DFT results

crystal, space group, system, theory, remark, result, expt.
Zr₆GeBi₂, P-62m, P-62m order with 42% unlike pairs, DFT (PBEsol), -, "mean density of states in a window of roughly ±0.4 eV centred on EF 0.630 states/eV per atom; E_rel (reference: P-62m ordering, 50% unlike pairs) 107.1 meV atom⁻¹", -
Pt₅Se₈Te₂, P3m1, -, rev-vdW-DF2, -, mean density of states in a window of roughly ±0.4 eV centred on EF 0.332 states/eV per atom, -
Au₂InPd₇Sn₂, Cm, at 20 GPa, DFT (PBEsol), -, mean density of states in a window of roughly ±0.4 eV centred on EF 0.381 states/eV per atom, -
In₃NAs₂, P3m1, at 4 GPa, hybrid DFT (HSE06), -, mean density of states in a window of roughly ±0.4 eV centred on EF 0.070 states/eV per atom, -
L10-ordered PtFe, -, -, DFT (LDA), not the ground state, mean density of states in a window of roughly ±0.4 eV centred on EF 1.222 states/eV per atom; highest spin moment of any atom 2.808 Bohr magnetons, "ordered moment 2.8 μB (for Fe, by neutron diffraction, on a bulk sample)"
MnFe4Pt15, P4/mmm, -, DFT (PBEsol), -, mean density of states in a window of roughly ±0.4 eV centred on EF 1.033 states/eV per atom; spin polarization P close to the Fermi level -31.13 %; highest spin moment of any atom 3.711 Bohr magnetons, -
TaPt₃Se₈, C2/m, at 6 GPa, r2SCAN+D3(BJ), -, mean density of states in a window of roughly ±0.4 eV centred on EF 0.312 states/eV per atom, -
Pd₄In₃Sn₃, P2/m, -, hybrid DFT (HSE06), -, mean density of states in a window of roughly ±0.4 eV centred on EF 0.312 states/eV per atom, -
VO, P6₃mc, -, DFT (LDA), -, mean density of states in a window of roughly ±0.4 eV centred on EF 1.043 states/eV per atom, -
Ba4Sn3Ge9, Cm, -1.6% uniaxial strain along [001], DFT (r2SCAN), -, mean density of states in a window of roughly ±0.4 eV centred on EF 0.386 states/eV per atom; strain energy per atom 1.362 meV atom⁻¹; uniaxial stress (tension positive) -1.063 GPa, -
Ba₅Ga₆, P-6m2, on the lattice of Ba5Al6, DFT (r2SCAN), -, mean density of states in a window of roughly ±0.4 eV centred on EF 0.578 states/eV per atom; isotropic shear modulus μ (Hill approximation) 16.50 GPa; E_Hill 40.00 GPa; elastic stiffness coefficient c11 46.35 GPa; elastic stiffness coefficient c12 7.94 GPa; elastic stiffness coefficient c13 14.83 GPa, -
NiSe₂, Pbca, -, rVV10, -, mean density of states in a window of roughly ±0.4 eV centred on EF 0.695 states/eV per atom; energy relative to the pyrite phase 1.41 meV atom⁻¹, -
Fe₉O₁₀, P-1, -, DFT (PBEsol), not the ground state, mean density of states in a window of roughly ±0.4 eV centred on EF 0.715 states/eV per atom; spin polarization P close to the Fermi level -54.09 %; highest spin moment of any atom 3.619 Bohr magnetons, -
BaAu₂, Imma, on the lattice of BaHg2, DFT (r2SCAN), -, mean density of states in a window of roughly ±0.4 eV centred on EF 0.313 states/eV per atom; isotropic shear modulus μ (Hill approximation) 13.19 GPa; E_Hill 33.71 GPa; Poisson's ratio (Hill) 0.278; polycrystalline P-wave velocity 2.143 km s⁻¹; polycrystalline transverse sound velocity 1.188 km s⁻¹, -
Co₅NiSe₈, F-43m, -, DFT (PBEsol), -, mean density of states in a window of roughly ±0.4 eV centred on EF 0.619 states/eV per atom, -
InAl₃As₄, Cmmm, -, DFT (r2SCAN), -, mean density of states in a window of roughly ±0.4 eV centred on EF 0.387 states/eV per atom, -
Ru₃Ir, P3m1, -2.4% biaxial strain in the (0001) plane, DFT (r2SCAN), -, mean density of states in a window of roughly ±0.4 eV centred on EF 0.789 states/eV per atom; strain energy per atom 39.93 meV atom⁻¹; mean in-plane stress (negative in compression) -20.51 GPa, -
MnGe, P6/mmm, no spin, AM05, -, mean density of states in a window of roughly ±0.4 eV centred on EF 1.503 states/eV per atom, -
Pd₃Pt₃Si₈, P2/m, on the lattice of Pd3Pt3Ge8, r2SCAN+rVV10, "doubtful: the cells may differ in a second way, such as a distortion that only some of them made, so their differences needn't come from the stated change", mean density of states in a window of roughly ±0.4 eV centred on EF 0.331 states/eV per atom, -
NiAs-type VS, P63/mmc, -, AM05, -, mean density of states in a window of roughly ±0.4 eV centred on EF 0.745 states/eV per atom, -
Sr₄In₃AuN₄, I4mm, -0.75% biaxial strain in the (001) plane, hybrid DFT (HSE06), -, mean density of states in a window of roughly ±0.4 eV centred on EF 0.186 states/eV per atom, -
W₄GeC, P2/c, -, r2SCAN-L, -, mean density of states in a window of roughly ±0.4 eV centred on EF 0.506 states/eV per atom, -
Hf₃TaAl₂C₂, P-3m1, -, vdW-DF2, -, mean density of states in a window of roughly ±0.4 eV centred on EF 0.360 states/eV per atom, -
Ba₄CoNi₃Ga₈, Cm, -, HSEsol, -, mean density of states in a window of roughly ±0.4 eV centred on EF 0.497 states/eV per atom, -